Calculated properties

SnSe2O6 (space group P21/c) by PBEsol => cell volume per atom 15 Å³ per atom
SnTe (space group R-3m) by rev-vdW-DF2 => cell volume per atom 34 Å³ per atom [measured: SnTe (Fm-3m): volume = 31.45 Å³/atom (diffraction)]
SiSe2 (space group Fdd2) by SevenNet-l3i5 (machine-learned potential) => cell volume per atom 32 Å³ per atom [measured: SiSe2 (Ibam): volume = 28.28 Å³/atom (diffraction)]
PdNi (space group R-3m) by PET-OMat-S (machine-learned potential) => cell volume per atom 13 Å³ per atom
Ba2SrPbHf4O12 (space group I4/mmm) by r2SCAN => cell volume per atom 14 Å³ per atom
Ag5Al (space group P2/m) by EAM (force field) => cell volume per atom 17 Å³ per atom
Ge2N2O (space group Imm2) by PBE => cell volume per atom 14 Å³ per atom [measured: Ge2N2O (Cmc21): volume = 13.68 Å³/atom (diffraction)]
MgSnS2 (space group P4/mmm) by PBE => cell volume per atom 22 Å³ per atom
TiVO4 (space group Cmmm) by MACE-MPA-0 (machine-learned potential) => cell volume per atom 11 Å³ per atom
CaCdSn2O6 (space group R3) by r2SCAN => cell volume per atom 13 Å³ per atom
2H-NbS2 (space group P63/mmc) by optB88-vdW => cell volume per atom 20 Å³ per atom
CsKNaAlH6 (space group F-43m) by r2SCAN => cell volume per atom 14 Å³ per atom
WIrO4 (space group Cmmm) by PET-MAD-S 1.6 (machine-learned potential) => cell volume per atom 11 Å³ per atom
anatase TiO2 (space group I41/amd) by PBEsol => cell volume per atom 11 Å³ per atom [measured: volume = 11.17 Å³/atom (diffraction)]
YTh3P8 (space group Pm) by PBEsol => cell volume per atom 20 Å³ per atom
Sn2SiGeO8 (space group Immm) by PBE => cell volume per atom 11 Å³ per atom
hafnon (HfSiO4) by PET-MAD-S 1.6 (machine-learned potential) => cell volume per atom 11 Å³ per atom [measured: volume = 10.73 Å³/atom (diffraction)]
Sb4Se2STe3 (space group Cm) by PET-OMat-S (machine-learned potential) => cell volume per atom 31 Å³ per atom
PtCu6 (space group C2/m) by PET-OMAD-S (machine-learned potential) => cell volume per atom 12 Å³ per atom
RhLiPb4 (space group I422) by PET-OMAD-S (machine-learned potential) => cell volume per atom 22 Å³ per atom
Mo3Se2S4 (space group P1) by LDA => cell volume per atom 18 Å³ per atom
InGaN2 (space group Pmn21) by PBE => cell volume per atom 14 Å³ per atom
Cs2InAlBr4Cl2 (space group I4/mmm) by PBEsol => cell volume per atom 33 Å³ per atom
BiSb (space group Pm-3m) by PBEsol => cell volume per atom 28 Å³ per atom